Computed values

formula & symmetry & case & functional & calculated bandgap [eV] & measured \\
\hline
B2 CsCl & - & under 4.5 GPa & GW (G₀W₀@PBE) & 7.4 & CsCl (Pm-3m) at ambient pressure: band gap 8.3 eV \\
CdZnSe2 & P3m1 & - & PBEsol & 0.6 & CdZnSe2 (alloy, F-43m): band gap 2.1 eV (experimental value quoted from Adachi's 2009 compilation) \\
6H-SiC & P63mc & started as P63mc (form 1) & GW (G₀W₀@PBE) & 2.9 & band gap 2.9 eV (6H, 300 K, indirect) \\
zinc-blende CdS & F-43m & - & HSE06@PBE & 2.0 & band gap 2.41 eV (cubic) \\
theta-TaN & P$\bar{6}$m2 & - & revPBE & 0.0 & TaN (ε, hexagonal, P-62m): band gap 0 eV (a metal, no gap) \\
cubic NaLiSe & F$\bar{4}$3m & - & HSE06 & 3.5 & - \\
tetragonal TiSiC$_2$ & P$\bar{4}$m2 & -3% isotropic strain within the (110) plane & PBE & 0.2 & - \\
iodargyrite (AgI) & - & under 4 GPa & LDA & 1.1 & AgI (wurtzite, P63mc) at ambient pressure: band gap 2.8 eV (300 K) \\
orthorhombic ScGa$_2$AlN$_4$ & Cmmm & - & LDA & 0.4 & - \\
Mg2Si & Fm-3m & - & GW (G₀W₀@LDA) & 0.6 & band gap 0.77 eV (cubic) \\
cubic diamond (C) & - & under uniaxial strain of +1.6% in the [001] direction, other dimensions fixed & GW (G₀W₀@PBE) & 5.2 & unstrained C (diamond, Fd-3m): band gap 5.5 eV (298 K) \\
cubic MgO & Fm$\bar{3}$m & - & GW (G₀W₀@PBE) & 7.2 & band gap 7.8 eV (magnesia) \\